Within r2SCAN, C4 O3 Y8 (C2/m, monoclinic) is found to have a volume of 16.6 Å³/atom.

Co3 F5 O1 (Cm, monoclinic) was studied in r2SCAN+U, where its volume equals 11.3 Å³/atom.

Within r2SCAN, Pt3Cu2Ga (Cmmm) is found to have a volume of 13.8 Å³/atom.

In3 La1 Sc2 (P4/mmm, tetragonal) was studied in r2SCAN, where its volume equals 25.0 Å³/atom.

Ca1 Cu4 La1 Si2 (P6̄m2, hexagonal) was studied in r2SCAN, where its volume equals 18.2 Å³/atom.

Within r2SCAN, Ca4 Ga1 Ni4 (C2/m, monoclinic) is found to have a volume of 20.2 Å³/atom.

Cd1 F6 Th1 (Fm3̄m, cubic) was studied in r2SCAN, where its volume equals 22.1 Å³/atom.

Mo4 Ta1 W4 (I4/mmm, tetragonal) was studied in r2SCAN, where its volume equals 16.0 Å³/atom.

Hf1 V1 Zn4 (F4̄3m, cubic) was studied in r2SCAN, where its volume equals 15.1 Å³/atom.

Within r2SCAN+rVV10, Br8 Cd1 Cs3 Tl3 (R3̄m, rhombohedral) is found to have a volume of 42.0 Å³/atom.

Ba1 F5 Ga1 (C2/c, monoclinic) was studied in r2SCAN, where its volume equals 17.4 Å³/atom. In experiments on Ba1 F5 Ga1 (P212121), the volume is 14.02 Å³/atom (diffraction).

Tl2CaFe3F12 (C2/m) was studied in r2SCAN+U, where its volume equals 16.7 Å³/atom.

Cs2HgAlBr5 (I4mm) was studied in r2SCAN+rVV10, where its volume equals 33.7 Å³/atom.

Within r2SCAN, Au1 Ba1 Ga1 Sr1 (Amm2, orthorhombic) is found to have a volume of 32.5 Å³/atom.

Rb2NiAuBr6 (I4/mmm) was studied in r2SCAN+U+rVV10, where its volume equals 29.5 Å³/atom.

K1 Pd1 Pu2 S4 (Cmcm, orthorhombic) was studied in r2SCAN, where its volume equals 24.0 Å³/atom.

Within r2SCAN, Sn1 Ta1 V1 (Cmcm, orthorhombic) is found to have a volume of 17.7 Å³/atom.

Within r2SCAN, Ba3 Rh2 (R3̄, rhombohedral) is found to have a volume of 32.5 Å³/atom.

Cu2ICl (I-42d) was studied in r2SCAN, where its volume equals 23.1 Å³/atom.

BaMg3In2 (P63/mmc) was studied in r2SCAN, where its volume equals 28.9 Å³/atom.

Within r2SCAN+rVV10, Ge1 Se1 Sn1 Te1 (R3m, rhombohedral) is found to have a volume of 30.1 Å³/atom.

Within r2SCAN, Cu2 Ge3 Hf3 (Cmcm, orthorhombic) is found to have a volume of 16.4 Å³/atom.

In5 Sc4 Ti1 (P4/mmm, tetragonal) was studied in r2SCAN, where its volume equals 21.6 Å³/atom.

Within r2SCAN+U, I6 K1 Pu2 (P3̄1m, trigonal) is found to have a volume of 48.5 Å³/atom.